According to PET-OMat-S (machine-learned potential), rhenium replacing molybdenum in TaMoSi (space group P-62m) (substitution level 1/9) has a substitution energy E_sub of -0.14 eV. At the HSE06 level, the (100) surface of CaNiGe (space group P4/nmm) (12.4 Å film) shows a calculated E_gap of 0.00 eV. At the HSE06 level, a neutral zirconium-site vacancy in Zr4ZnGa (space group P4/mcc) (24-atom host supercell) shows a density of states within about 0.4 eV of the Fermi energy of 0.808 states/eV per atom. At the HISS+SOC level, Ge4Sb2Te5Se (space group Pm) shows a calculated E_gap of 0.00 eV. According to PBEsol+SOC, FeGa5 (space group I4/mcm) has a density of states within about 0.4 eV of the Fermi energy of 0.601 states/eV per atom, a maximum atom-resolved spin moment of 0.626 μ_B and a maximum absolute local orbital moment of 0.057 μ_B. At the HISS level, the (010) surface plane of NaLi2AsO4 (space group Pmn21) (10.4 Å thin film) shows a conduction band minimum below the vacuum level of 1.28 eV. At the PBEsol+DMFT level, the (110) surface of ZrRuFeSn (space group F-43m) (4.4 Å film) shows a largest screened d-shell local moment in the paramagnetic phase of 1.605 μ_B, a maximum short-time (τ = 0) d-shell moment of 2.219 μ_B and a QP mass enhancement of 2.746. According to PBEsol, the (010) surface plane of M-type gadolinium tantalate (space group C2/c) (5.5 Å thin film) has a maximum atom-resolved spin moment of 6.833 μ_B. According to HSE06, a neutral scandium-on-tin antisite defect (7-fold site) in Sc2Ir3Sn2 (space group R3m) (28-atom host supercell) has a density of states within about 0.4 eV of the Fermi energy of 0.314 states/eV per atom. According to r2SCAN+rVV10, PbN3Cl (space group P21/m) has a calculated width of the largest electronic gap close to E_F of 3.177 eV and a calculated gap between the highest occupied and lowest unoccupied levels of 3.177 eV. At the HSE12 level, CsKZn2As2 (space group P-3m1) shows an electron effective mass m* of 0.12 m0. At the r²SCAN level, YHfZn6 (space group P-6m2) shows a unit-cell parameter a of 5.985 Å, a c-axis length of 4.335 Å, a D_calc of 8.145 g/cm³, an average distance from each atom to its closest neighbor of 2.731 Å and a mean bond length at the Hf site for 12-fold coordination of 2.911 Å. At the PBEsol level, TaNb3W4 (space group Pmmm) shows a bulk modulus K of 254 GPa. At the r²SCAN level, a neutral interstitial hydrogen atom in Sc6RuP2 (space group P31m) (27-atom host supercell) shows a maximum change in position of a host atom of 0.426 Å. According to HSE12s+SOC, the (100) surface plane of TaRuRhGe (space group I-4m2) (6.0 Å thin film) has a workfunction of 4.56 eV. At the PBEsol level, gallium replacing tin in SnH2F2 (space group P21) (substitution level 1/6) (remark: doubtful: differences from other cells or methods may come from unequal k-meshes, smearings or other settings) shows a maximum atom-resolved spin moment of 0.415 μ_B. According to r2SCAN+SOC, Sc3Rh2Pt (space group P4/mmm) (remark: doubtful) has a density of states within about 0.2 eV of the Fermi energy of 0.423 states/eV per atom. According to LDA, the (10-10) surface plane of Zr3NiCu2Al3 (space group P-62m) (11.2 Å thin film) (remark: doubtful: it includes the strain energy of another functional's geometry) has a surface energy of 2.26 J/m^2. According to HSE06, CaPdP (space group Pmc21) has an E_form of -1.16 eV atom⁻¹. At the HSE06 level, magnesium replacing zinc (9-fold site) in Y3Zn4Al7 (space group C2/m) (substitution level 1/12) shows a density of states within about 0.4 eV of the Fermi energy of 0.298 states/eV per atom. According to LDA, the (001) surface plane of HfFe4Ge6 (space group I-42m) (4.3 Å thin film) has a maximum atom-resolved spin moment of 2.289 μ_B. According to N12, La4Al3InO4 (space group I4mm) has a mean atomic volume of 21.9 Å^3/atom. According to SOGGA, Ru substituting for Sc in wolframite-type ScNbO4 (space group P2/c) (1 in 4) has a calculated gap between the highest occupied and lowest unoccupied levels of 0.040 eV. According to r²SCAN, fcc cobalt has a density of states within about 0.4 eV of the Fermi energy of 0.736 states/eV per atom, a spin polarisation near the Fermi level of -65.08 % and a maximum atom-resolved spin moment of 1.911 μ_B. When Co (cubic close-packed (fcc), nanocrystalline, Fm-3m) is measured, the ordered moment is 1.8 μB (film, 21.6 nm, for Co, 300 K, SQUID magnetometry).